YAlGeO₅ (Pbam, #55); r2SCAN; unit-cell edge length a: 7.247 Å; unit-cell parameter b: 8.336 Å; unit-cell edge length c: 5.614 Å; density ρ: 5.259 g/cm³; average nearest-neighbour interatomic distance: 1.890 Å; minimum distance from Ge to its nearest neighbors: 1.758 Å
Ta8SeS3 (I4mm), at 3 GPa; r²SCAN+D3(BJ); unit-cell edge length a: 4.677 Å; unit-cell edge length c: 18.45 Å; density ρ: 13.35 g/cm³; average nearest-neighbour interatomic distance: 2.588 Å; minimum distance from Se to its nearest neighbors: 2.624 Å; d_max from Se to its first coordination shell: 3.313 Å
Sb₃Ga₃N₅As (P3m1, #156), 1 GPa; r²SCAN+D3(BJ); unit-cell edge length a: 3.236 Å; unit-cell edge length c: 22.49 Å; density ρ: 5.857 g/cm³; average nearest-neighbour interatomic distance: 2.042 Å; minimum distance from Ga to its nearest neighbors: 1.872 Å; d_max from Ga to its first coordination shell: 1.887 Å
TaNbCo₃Al₃ (P4mm, #99), -1% (001) biaxial strain; r2SCAN; unit-cell edge length a: 3.806 Å; unit-cell edge length c: 7.526 Å; density ρ: 8.099 g/cm³; average nearest-neighbour interatomic distance: 2.506 Å; minimum distance from Ta to its nearest neighbors: 2.419 Å; d_max from Ta to its first coordination shell: 2.419 Å
Cu3AgSn2S4Se2 (P1); r2SCAN; unit-cell edge length a: 6.560 Å; unit-cell parameter b: 6.810 Å; unit-cell edge length c: 6.834 Å; density ρ: 5.157 g/cm³; average nearest-neighbour interatomic distance: 2.356 Å
C₄H₁₂Br₄FeAs (F-43m, #216), 3 GPa; HSE06+D3; unit-cell edge length a: 10.39 Å; density ρ: 3.022 g/cm³; average nearest-neighbour interatomic distance: 1.402 Å; minimum distance from H to its nearest neighbors: 1.086 Å; d_max from H to its first coordination shell: 1.086 Å; volumetric strain: -19.49 %
Al2TaNbO8 (Cm), -2% biaxial strain in the (100) plane; r2SCAN; unit-cell edge length a: 12.31 Å; unit-cell parameter b: 3.697 Å; unit-cell edge length c: 6.342 Å; density ρ: 5.482 g/cm³; average nearest-neighbour interatomic distance: 1.847 Å; minimum distance from Nb to its nearest neighbors: 1.785 Å
MoCo5PtAl (Amm2); PBEsol; unit-cell edge length a: 4.056 Å; unit-cell parameter b: 5.249 Å; unit-cell edge length c: 8.788 Å; density ρ: 10.88 g/cm³; average nearest-neighbour interatomic distance: 2.489 Å
TaNbVN₃ (P3m1, #156), +0.5% (0001) biaxial strain; r2SCAN; unit-cell edge length a: 2.905 Å; unit-cell edge length c: 8.392 Å; density ρ: 9.928 g/cm³; average nearest-neighbour interatomic distance: 2.167 Å; minimum distance from N to its nearest neighbors: 2.119 Å; d_max from N to its first coordination shell: 2.224 Å
Mn₅Ni (Amm2, #38), under uniaxial strain of +1% in the [010] direction; r2SCAN; unit-cell edge length a: 3.930 Å; unit-cell parameter b: 2.474 Å; unit-cell edge length c: 12.85 Å; density ρ: 8.862 g/cm³; average nearest-neighbour interatomic distance: 2.414 Å; minimum distance from Mn to its nearest neighbors: 2.401 Å
Sr₃Mg₄Y (P4/mmm, #123); PBEsol; unit-cell edge length a: 3.989 Å; unit-cell edge length c: 16.46 Å; density ρ: 2.847 g/cm³; average nearest-neighbour interatomic distance: 3.457 Å
Mg₂Ni₂Si₃ (C2/m, #12), 8 GPa; r2SCAN; unit-cell edge length a: 8.955 Å; unit-cell parameter b: 3.713 Å; unit-cell edge length c: 6.141 Å; density ρ: 4.537 g/cm³; average nearest-neighbour interatomic distance: 2.337 Å; minimum distance from Si to its nearest neighbors: 2.264 Å
C₄HN₅ (P2₁/c, #14), under uniaxial strain of +1.5% in the [100] direction; r²SCAN+D3(BJ); unit-cell edge length a: 6.071 Å; unit-cell parameter b: 10.81 Å; unit-cell edge length c: 7.508 Å; density ρ: 1.609 g/cm³; average nearest-neighbour interatomic distance: 1.196 Å; minimum distance from H to its nearest neighbors: 1.023 Å [experiment: C4HN5 (P21/c): a = 6.016, b = 11.217, c = 7.562 Å (single crystal, 200 K, single-crystal X-ray diffraction, on the paper's own axes)]
Mn2Fe3Ni5 (P4/mmm); PBEsol; unit-cell edge length a: 2.447 Å; unit-cell edge length c: 17.78 Å; density ρ: 8.902 g/cm³; average nearest-neighbour interatomic distance: 2.447 Å
TiNbRu₂Co₂ (Imm2, #44); r2SCAN; unit-cell edge length a: 4.773 Å; unit-cell parameter b: 4.979 Å; unit-cell edge length c: 6.923 Å; density ρ: 9.302 g/cm³; average nearest-neighbour interatomic distance: 2.535 Å; minimum distance from Ti to its nearest neighbors: 2.778 Å
niobium monosulfide (P-6m2, #187); r2SCAN; unit-cell edge length a: 3.301 Å; unit-cell edge length c: 3.313 Å; density ρ: 6.639 g/cm³; average nearest-neighbour interatomic distance: 2.525 Å; minimum distance from S to its nearest neighbors: 2.525 Å; d_max from S to its first coordination shell: 2.525 Å [experiment: a = 3.35, c = 3.2 Å (diffraction)]